We ran MACE-MPA-0+D3(BJ) (machine-learned potential) on In2Br4ICl [#8] and found that its Hill shear modulus is 7.08 GPa, its polycrystalline Young's modulus (Hill) is 17.76 GPa and its Poisson's ratio from the Hill-averaged bulk and shear moduli is 0.254.
When SrVO2 [#166] is calculated with CHGNet 0.3.0 (machine-learned potential) (remark: not the ground state), the Hill shear modulus is 57.96 GPa, the polycrystalline Young's modulus (Hill) is 145.4 GPa, the stiffness matrix element C11 is 194.0 GPa, the stiffness matrix element C12 is 65.10 GPa, the stiffness matrix element C13 is 63.48 GPa and the stiffness matrix element C33 is 130.4 GPa.
We ran PET-OMat-S (machine-learned potential) on SrMg3Pd2 [#191] and found that its Hill shear modulus is 25.48 GPa, its polycrystalline Young's modulus (Hill) is 65.51 GPa, its stiffness matrix element C11 is 73.27 GPa, its stiffness matrix element C12 is 30.07 GPa, its stiffness matrix element C13 is 40.88 GPa and its stiffness matrix element C33 is 97.03 GPa.
When CdHg3Zn2Se6 [#1] is calculated with DFT (PBEsol) (remark: doubtful: differences from other cells or methods may come from unequal k-meshes, smearings or other settings), the Hill shear modulus is 18.05 GPa, the polycrystalline Young's modulus (Hill) is 48.86 GPa and the highest zone-center phonon frequency of the computed cell is 211.3 cm-1.
When Hf2Nb5VS12 [#1] is calculated with DFT (PBEsol), the Hill shear modulus is 44.42 GPa, the polycrystalline Young's modulus (Hill) is 108.7 GPa, the highest zone-center phonon frequency of the computed cell is 428.8 cm-1, the E_mix (ref. HfNb3S6 and HfV3S6, both R-3) is 4.622 meV per atom, the Poisson's ratio from the Hill-averaged bulk and shear moduli is 0.224 and the longitudinal wave speed c_L in a polycrystal is 4.893 km/s.
We ran EAM (force field) on Cu3PdNi4 [#166] and found that its Hill shear modulus is 62.38 GPa, its polycrystalline Young's modulus (Hill) is 162.4 GPa, its stiffness matrix element C11 is 242.4 GPa, its stiffness matrix element C12 is 94.49 GPa, its stiffness matrix element C13 is 75.00 GPa and its stiffness matrix element C33 is 257.1 GPa.
When TiCuIn [P63/mmc] is calculated with MACE-MPA-0 (machine-learned potential), the Hill shear modulus is 49.21 GPa, the polycrystalline Young's modulus (Hill) is 126.4 GPa, the stiffness matrix element C11 is 189.3 GPa, the stiffness matrix element C12 is 82.68 GPa, the stiffness matrix element C13 is 57.22 GPa and the stiffness matrix element C33 is 130.7 GPa.
We ran PET-OMAD-S (machine-learned potential) on WMoPt2 [#123] and found that its Hill shear modulus is 154.6 GPa, its polycrystalline Young's modulus (Hill) is 394.6 GPa, its E − E(Pmm2) is 47.78 meV per atom, its Poisson's ratio from the Hill-averaged bulk and shear moduli is 0.276, its longitudinal wave speed c_L in a polycrystal is 5.184 km/s and its shear sound speed (polycrystalline) is 2.882 km/s.
We ran DFT (PBEsol) on LiBaInSb2 [I-4m2] and found that its Hill shear modulus is 16.88 GPa, its polycrystalline Young's modulus (Hill) is 44.04 GPa, its stiffness matrix element C11 is 73.57 GPa, its stiffness matrix element C12 is 13.39 GPa, its stiffness matrix element C13 is 26.63 GPa and its stiffness matrix element C33 is 57.77 GPa.
We ran MACE-MPA-0 (machine-learned potential) on TaPd4 [#87] and found that its Hill shear modulus is 68.41 GPa, its polycrystalline Young's modulus (Hill) is 183.3 GPa, its stiffness matrix element C11 is 254.4 GPa, its stiffness matrix element C12 is 131.0 GPa, its stiffness matrix element C13 is 175.8 GPa and its stiffness matrix element C33 is 252.4 GPa.
We ran rVV10 on V2CdCl6 [#12] (remark: not the ground state) and found that its Hill shear modulus is 12.73 GPa, its polycrystalline Young's modulus (Hill) is 33.02 GPa, its maximum local spin moment is 2.564 μ_B and its Poisson's ratio from the Hill-averaged bulk and shear moduli is 0.297.
When Pb2Zn2S3Te [#6] is calculated with MACE-MPA-0 (machine-learned potential), the Hill shear modulus is 9.56 GPa, the polycrystalline Young's modulus (Hill) is 26.45 GPa, the Poisson's ratio from the Hill-averaged bulk and shear moduli is 0.384, the longitudinal wave speed c_L in a polycrystal is 2.946 km/s, the shear sound speed (polycrystalline) is 1.280 km/s and the θ_D^el is 142.8 K.
We ran MACE-MPA-0 (machine-learned potential) on Cu5Al [#65] and found that its Hill shear modulus is 45.88 GPa, its polycrystalline Young's modulus (Hill) is 122.9 GPa, its Poisson's ratio from the Hill-averaged bulk and shear moduli is 0.340, its longitudinal wave speed c_L in a polycrystal is 4.932 km/s, its shear sound speed (polycrystalline) is 2.431 km/s and its θ_D^el is 352.1 K.
We ran DFT (PBEsol) on mercuric selenide (HgSe) [#59] and found that its Hill shear modulus is 8.34 GPa, its polycrystalline Young's modulus (Hill) is 22.94 GPa, its Poisson's ratio from the Hill-averaged bulk and shear moduli is 0.375, its longitudinal wave speed c_L in a polycrystal is 2.388 km/s, its shear sound speed (polycrystalline) is 1.067 km/s and its θ_D^el is 113.3 K. Measurements on HgSe (F-43m) find a shear modulus of 14.8 GPa (isotropic average of measured elastic constants), a Poisson's ratio of 0.361 (isotropic average of measured elastic constants) and a Debye temperature of 151 K (from elastic constants, 10 MHz pulse-echo elastic constants).
We ran rVV10 on HfSn2S4Se2 [#8] and found that its Hill shear modulus is 18.01 GPa, its polycrystalline Young's modulus (Hill) is 45.86 GPa, its highest zone-center phonon frequency of the computed cell is 306.4 cm-1, its E_mix (ref. Sn3S4Se2 and Hf3S4Se2, both Cm) is 44.87 meV per atom and its Poisson's ratio from the Hill-averaged bulk and shear moduli is 0.273.
We ran r2SCAN meta-GGA on GaAlAsBi [P3m1] and found that its Hill shear modulus is 32.64 GPa, its polycrystalline Young's modulus (Hill) is 82.02 GPa, its stiffness matrix element C11 is 105.6 GPa, its stiffness matrix element C12 is 37.98 GPa, its stiffness matrix element C13 is 24.25 GPa and its stiffness matrix element C33 is 121.0 GPa.
We ran DFT (PBEsol) on GaAl4N2As3 [I-4m2] and found that its Hill shear modulus is 46.33 GPa, its polycrystalline Young's modulus (Hill) is 120.5 GPa, its stiffness matrix element C11 is 165.2 GPa, its stiffness matrix element C12 is 78.20 GPa, its stiffness matrix element C13 is 81.24 GPa and its stiffness matrix element C33 is 113.3 GPa.
We ran DFT-LDA on Rb2Ag2SeTe [#187] and found that its Hill shear modulus is 17.85 GPa, its polycrystalline Young's modulus (Hill) is 45.58 GPa, its stiffness matrix element C11 is 86.72 GPa, its stiffness matrix element C12 is 45.39 GPa, its stiffness matrix element C13 is 15.26 GPa and its stiffness matrix element C33 is 32.76 GPa.
When ZrSn2Se6 [R-3] is calculated with r2SCAN+D3(BJ), the Hill shear modulus is 16.90 GPa, the polycrystalline Young's modulus (Hill) is 42.75 GPa, the stiffness matrix element C11 is 95.85 GPa, the stiffness matrix element C12 is 31.86 GPa and the stiffness matrix element C13 is 10.99 GPa.
We ran HSE06 hybrid DFT on CsLi2Bi [#59] and found that its Hill shear modulus is 9.40 GPa, its polycrystalline Young's modulus (Hill) is 23.28 GPa, its highest zone-center phonon frequency of the computed cell is 377.7 cm-1, its Poisson's ratio from the Hill-averaged bulk and shear moduli is 0.238, its longitudinal wave speed c_L in a polycrystal is 2.493 km/s and its shear sound speed (polycrystalline) is 1.461 km/s.
When gallium tantalate (GaTaO4) [#12] is calculated with DFT (PBEsol), the Hill shear modulus is 66.47 GPa, the polycrystalline Young's modulus (Hill) is 178.5 GPa, the highest zone-center phonon frequency of the computed cell is 921.6 cm-1, the Poisson's ratio from the Hill-averaged bulk and shear moduli is 0.342, the longitudinal wave speed c_L in a polycrystal is 6.299 km/s and the shear sound speed (polycrystalline) is 3.084 km/s.
We ran SevenNet-l3i5 (machine-learned potential) on Mn2Fe2In3Ga [Fmmm] (remark: not the ground state; doubtful: it relaxed to a cell whose proportions differ from the given one's by over 8%) and found that its Hill shear modulus is 27.53 GPa, its polycrystalline Young's modulus (Hill) is 76.00 GPa, its highest zone-center phonon frequency of the computed cell is 252.0 cm-1, its Poisson's ratio from the Hill-averaged bulk and shear moduli is 0.381, its longitudinal wave speed c_L in a polycrystal is 4.177 km/s and its shear sound speed (polycrystalline) is 1.835 km/s.
We ran DFT-LDA on Mg3CdO4 [#166] and found that its Hill shear modulus is 107.0 GPa, its polycrystalline Young's modulus (Hill) is 264.2 GPa, its stiffness matrix element C11 is 309.5 GPa, its stiffness matrix element C12 is 88.76 GPa and its stiffness matrix element C13 is 91.15 GPa.
We ran PET-OMat-S (machine-learned potential) on Ga4Se2TeS3 [#1] and found that its Hill shear modulus is 18.09 GPa, its polycrystalline Young's modulus (Hill) is 43.70 GPa, its highest zone-center phonon frequency of the computed cell is 305.1 cm-1, its E_mix (ref. Ga2SeTe2 and Ga2SeS2, both Imm2) is 20.71 meV per atom, its Poisson's ratio from the Hill-averaged bulk and shear moduli is 0.208 and its longitudinal wave speed c_L in a polycrystal is 3.395 km/s.